{"formula": "HfTi2NbN4", "sg": "P-6m2, No. 187", "xc": "WC", "density of states within about 0.2 eV of the Fermi level [states/eV per atom]": 0.422}
{"formula": "half-Heusler ScNiSb", "xc": "PBEsol", "Poisson's ratio (Hill average)": 0.239, "longitudinal speed of sound in a polycrystal [km/s]": 5.571, "transverse speed of sound in a polycrystal [km/s]": 3.263, "elastic Debye temperature [K]": 408.4}
{"formula": "ZrTi2C3", "sg": "Immm, No. 71", "xc": "PBEsol", "density [g/cm³]": 5.660, "mean distance to the nearest neighbour [Å]": 2.178, "lattice constant a [Å]": 3.134, "lattice constant b [Å]": 4.447, "lattice constant c [Å]": 9.389, "mean distance from the Ti site to its 6 nearest neighbours [Å]": 2.199}
{"formula": "bcc chromium", "xc": "LAK", "volume [Å³/atom]": 12, "lab value": "volume 11.99 Å³/atom (diffraction)"}
{"formula": "loellingite iron diarsenide", "xc": "GW (G0W0 from PBEsol)", "calculated smallest direct gap [eV]": 0.643}
{"formula": "W2RuCu", "sg": "I4/mmm, No. 139", "case": "in the Ta2RuCu lattice", "xc": "PBEsol", "density of states within about 0.2 eV of the Fermi level [states/eV per atom]": 0.966, "mean Fermi velocity [10⁵ m/s]": 3.347, "Drude plasma energy (mean over directions) [eV]": 4.954, "Drude plasma energy (in the basal plane) [eV]": 5.095, "Drude plasma energy (along c) [eV]": 4.660, "resistivity times mean free path, ρλ (mean over directions) [10⁻¹⁶ Ω m²]": 9.164}
{"formula": "antifluorite magnesium germanide", "sg": "Fm-3m, No. 225", "case": "under an applied pressure of 4.5 GPa", "xc": "PBE", "longitudinal speed of sound in a polycrystal [km/s]": 6.363, "transverse speed of sound in a polycrystal [km/s]": 3.840, "elastic Debye temperature [K]": 462.8, "lab value": "Mg2Ge (Fm-3m) at ambient pressure: Debye temperature 492 K (from elastic constants measured by sound velocities at 80-300 K)"}
{"formula": "MoW3", "sg": "Fm-3m, No. 225", "xc": "LAK", "volume [Å³/atom]": 16}
{"formula": "AlB2-type lutetium diboride", "xc": "PBEsol", "elastic constant C33 [GPa]": 359.6, "elastic constant C44 [GPa]": 190.9, "Drude plasma energy (mean over directions) [eV]": 5.900, "Drude plasma energy (in the basal plane) [eV]": 6.008, "Drude plasma energy (along c) [eV]": 5.678, "resistivity times mean free path, ρλ (mean over directions) [10⁻¹⁶ Ω m²]": 10.04}
{"formula": "W2PtAl5", "sg": "P4/mmm", "xc": "PBE", "density of states within about 0.2 eV of the Fermi level [states/eV per atom]": 0.529}
{"formula": "Cd2SSe", "sg": "P3m1, No. 156", "xc": "GW (G0W0 from PBE)", "calculated smallest direct gap [eV]": 1.524}
{"formula": "alpha-gallium", "xc": "PET-MAD-S 1.6 (machine-learned potential)", "remark": "without LO-TO splitting", "highest zone-center phonon [cm-1]": 246, "lab value": "highest zone-centre phonon 246 cm⁻¹ (Raman scattering)"}